DFT results

ZnPbF6 [R-3] | AM05 (remark: without LO-TO splitting) | top zone-centre optical mode 493 1/cm
Ba2CaNbSe6 [C2/m] | DFT (r2SCAN) | N(E) within ~0.2 eV of EF 0.397 states/eV per atom
tetragonal Ti2WRh [P4/mmm] | OFR2 | N(E) within ~0.2 eV of EF 0.636 states/eV per atom | average band velocity magnitude at EF 3.782 10⁵ m/s
orthorhombic CaZnHgF6 [Imm2] | DFT (r2SCAN) | volume 12.6 Å3/atom
alpha-O [C2/m], at 3 GPa | HSE06+D3(BJ) | magnetic moment per atom 1.00 μ_B/atom
tetragonal CaAgZnSi2 [I-4m2] | DFT (LDA) | c33 182.7 GPa | c44 58.12 GPa | Poisson's ratio (Voigt–Reuss–Hill average) 0.265 | polycrystalline longitudinal sound velocity 5.544 km s⁻¹ | polycrystalline shear wave velocity 3.138 km s⁻¹ | ΘD (elastic) 400.3 K
monoclinic SnPtS2Se2 [C2/m], uniaxial strain ε = +0.8% along [001] | HSE06+D3(BJ) | computed band gap 0.87 eV
half-Heusler ZrRhSb, +0.5% isotropic strain within the (110) plane | PBEsol+DMFT | maximum long-time d-shell magnetic moment in the paramagnetic phase 0.000 μ_B | max. d-shell μ_inst 1.172 μ_B
CsNaAg2Se2 [P-3m1] | DFT-PBEsol | G_Hill 15.84 GPa | isotropic Young's modulus in the Voigt–Reuss–Hill (VRH) scheme 41.13 GPa | c11 83.22 GPa | c12 36.97 GPa | c13 23.71 GPa | c33 28.05 GPa
RbTl2TaO4 [Cm] | hybrid DFT (HSE06) | E_form -1.85 eV/atom
RbAu [Fm-3m] | GLLB-SC | computed Eg^dir 5.440 eV
tetragonal MnCd3Se4 [P-42m] | DFT-PBEsol | cell length a 5.999 Å | length of lattice vector c 5.993 Å | mass per unit volume 5.452 g/cm3 | average nearest-neighbor distance ⟨dNN⟩ 2.546 Å
AcKSe2 [R-3m] | DFT (r2SCAN) | static εr 10.9
tetragonal TaRu5Si4 [P4/mmm] | DFT (r2SCAN) | cell length a 2.912 Å | length of lattice vector c 15.31 Å | mass per unit volume 10.21 g/cm3 | average nearest-neighbor distance ⟨dNN⟩ 2.515 Å | minimum distance from Si to its nearest neighbors 2.457 Å | longest Si bond length in the first coordination shell 2.573 Å
orthorhombic ScZn2 [Cmmm] | RPA@r2SCAN | relative energy vs. the P6/mmm polymorph 1.51 meV/atom
cubic Pt3Al [Fm-3m] | hybrid DFT (HSE06) (remark: without LO-TO splitting) | top zone-centre optical mode 201 1/cm
hexagonal MoReSi [P-62m] | hybrid DFT (HSE06) | computed band gap 0.00 eV
MgNiO2 [Pmmm], -4.5% uniaxial strain along [001] | mBJ | magnetic moment per atom 0.00 μ_B/atom
cubic Te [Pm-3m], P = 4.5 GPa | DFT (r2SCAN) | volume 30.3 Å3/atom; vs measured: Te (P3121) at ambient pressure: volume 33.94 Å³/atom (diffraction)
monoclinic Ba2Cu2STeSe [Cm], +2% equibiaxial strain in (001), other strain components zero | PET-MAD-S 1.6 (machine-learned potential) | energy difference ΔE with respect to the unstrained lattice 6.381 meV/atom | average in-plane normal stress (+ tensile, − compressive) 1.891 GPa
orthorhombic In3AlP3Sb [Pmm2], +1% isotropic strain within the (100) plane | DFT (LDA) | computed band gap 0.16 eV
Ca4SSe3 [Pmmm] | DFT (r2SCAN) | E_form -2.36 eV/atom
monoclinic Hf2InN2 [P2/m] | SCAN+rVV10 (remark: doubtful: the cell and its end members may not have kept one structure) | In3N2–Hf3N2 mixing energy (R-3m endmembers as reference) -196.7 meV/atom
tetragonal ScRh2NiB [P4/mmm], -3% isotropic strain within the (110) plane | MACE-MPA-0 (machine-learned potential) (remark: without LO-TO splitting) | top zone-centre optical mode 637 1/cm
orthorhombic Ba2NiCu [Amm2] | MACE-MPA-0 (machine-learned potential) (remark: doubtful: it relaxed to a cell whose proportions differ from the given one's by over 8%) | volume 33.7 Å3/atom
tetragonal MgZn3Zr4Rh4 [I4mm], -2.4% axial strain along [001] at fixed cross-section | HSE12s | N(E) within ~0.4 eV of EF 0.466 states/eV per atom | energy difference ΔE with respect to the unstrained lattice 5.730 meV/atom | σ (uniaxial, tension positive) -4.866 GPa
rhombohedral LuCuSe2 [R-3m] | PET-MAD-S 1.6 (machine-learned potential) | lowest Γ-point phonon frequency excluding acoustic modes (imaginary reported as negative) 46.97 1/cm
tetragonal Ni2CuIn [I4/mmm] | hybrid DFT (HSE06) | N(E) within ~0.2 eV of EF 0.237 states/eV per atom | average band velocity magnitude at EF 10.01 10⁵ m/s
hexagonal SrIr3B2 [P6/mmm], same cell size and shape as BaIr3B2 | PBEsol+SOC | N(E) within ~0.2 eV of EF 0.183 states/eV per atom
orthorhombic Ba2CuO3 [Immm] | optB88-vdW | volume 17.3 Å3/atom
3R-MoS2 [R3m] | HSE06+D3 | computed band gap 1.58 eV
Sn2Ge2SSe3 [R3m] | MACE-MPA-0 (machine-learned potential) (remark: without LO-TO splitting) | top zone-centre optical mode 221 1/cm